Calculations on SSeZn<sub>2</sub> in P3m1 (ε<sub>biax</sub> = -3% in the (0001) plane) with MACE-MPA-0 (machine-learned potential) yield an atomic volume of 21.1 Å^3/atom.
Calculations on In3Ga4As3Sb4 in R3m (-1.5% uniaxial strain along [0001]) with DFT-PBE yield an atomic volume of 29.6 Å^3/atom.
With PBE+D3(BJ), we obtain for FeNbS<sub>4</sub> in P-6m2 (AFM stacking of FM (0001) layers) an atomic volume of 17.2 Å^3/atom.
With PET-OMat-S (machine-learned potential), we obtain for C38-type manganese aluminum germanide (-1% [001] uniaxial strain) an atomic volume of 14.8 Å^3/atom. In experiments on unstrained MnAlGe (P4/nmm), the volume is 15.15 Å³/atom (diffraction).
With DFT-PBEsol, we obtain for Co<sub>11</sub>Rh in Pmm2 (pressure: 5 GPa) an atomic volume of 10.5 Å^3/atom.
Calculations on Mo<sub>3</sub>N<sub>4</sub>Ru in P6<sub>3</sub>mc (pressure: 5 GPa) with PET-OMAD-S (machine-learned potential) yield an atomic volume of 9.6 Å^3/atom.
With DFT-PBE, we obtain for Ga2AlP2N in P3m1 an atomic volume of 17.3 Å^3/atom.
Calculations on Au<sub>2</sub>GaO<sub>4</sub>Sc in P-3m1 with r2SCAN+D3(BJ) yield an atomic volume of 12.8 Å^3/atom.
Calculations on C<sub>2</sub>HfSi in R3m (pressure: 9 GPa) with AM05 yield an atomic volume of 12.3 Å^3/atom.
With MACE-MPA-0+D3(BJ) (machine-learned potential), we obtain for magnesium metasilicate (MgSiO<sub>3</sub>) in R32 (+2.4% [1-100] uniaxial strain) an atomic volume of 8.8 Å^3/atom. As measured, unstrained MgSiO3 (Pbca) has a volume of 10.43 Å³/atom (diffraction).
Calculations on WZ indium monophosphide with GFN1-xTB (tight binding) yield an atomic volume of 26.7 Å^3/atom. In experiments on InP (F-43m), the volume is 25.27 Å³/atom (diffraction).
Calculations on MgO<sub>2</sub>Sn in P4mm with SevenNet-0+D3(BJ) (machine-learned potential) yield an atomic volume of 16.1 Å^3/atom.
Calculations on AgCoF<sub>6</sub>Mg in P-31c with PBE+U yield an atomic volume of 12.6 Å^3/atom.
Calculations on HgMgSe<sub>2</sub> in P3m1 (pressure: 1 GPa) with PBE+SOC yield an atomic volume of 28.1 Å^3/atom.
With PET-OMAD-S (machine-learned potential), we obtain for CuGaBTe4 in I-4 (-2% uniaxial strain along [001]) an atomic volume of 24.9 Å^3/atom.
Calculations on SnO2 in P6222 with PET-OMAD-S (machine-learned potential) yield an atomic volume of 22.5 Å^3/atom. When SnO2 (P42/mnm) is measured, the volume is 11.92 Å³/atom (diffraction).